Computed values

compound, space group, system, theory, calculated band gap [eV], measured
cesium rubidium cadmium arsenide CsRbCd₂As₂, P4mm, -, DFT-HSE06, 0.77, -
aluminum indium oxide Al₃In₅O₁₂, Imm2, -, DFT-HSE06, 2.70, -
RbAgS3, C2/c, "(001) surface, 14.0 Å film", HISS, 3.00, -
rubidium aluminum sulfide RbAlS₂, C2/c, -, DFT-PBEsol, 3.28, -
Ba2Sr8Mg, C2/m, "(110) surface, 6.1 Å film", DFT-PBEsol, 0.00, -
niobium ditelluride (NbTe₂), P6₃/mmc, "sheet, number of layers: 2", HISS, 0.00, "bulk NbTe2 (phase not stated): band gap = 0 eV (metallic, no gap)"
K5H4F, Immm, "(100) surface, 7.8 Å film", DFT-HSE06, 3.39, -
lithium hafnium chloride (Li₂HfCl₆), R3̄, "sheet, number of layers: 2", HSE06+D3, 5.69, -
Al₂In₂CaSrTe₈, P422, -, DFT-HSE06, 1.35, -
Hf₂TiRh₃ intermetallic, P4/mmm, "(101) surface plane, slab thickness = 8.8 Å", DFT-PBEsol, 0.00, -
NbMo₄ intermetallic, I4/m, "(100) surface plane, slab thickness = 10.6 Å", DFT-r2SCAN, 0.00, -
Mn₂Fe intermetallic, C2/m, -, PBEsol+DMFT, 0.00, -
AgHgPS4, I-4, -, HSE12, 2.84, AgHgPS4 (Pc): band gap = 2.63 eV (optical band gap)
iron niobium sulfide FeNb₂S₆, C2/m, -, DFT-r2SCAN, 0.00, -
HfPdCu intermetallic, I4mm, -, HSEsol, 0.00, -
calcium zinc phosphide CaZnP, C2/m, "(110) surface plane, slab thickness = 14.9 Å", DFT-HSE06, 0.00, -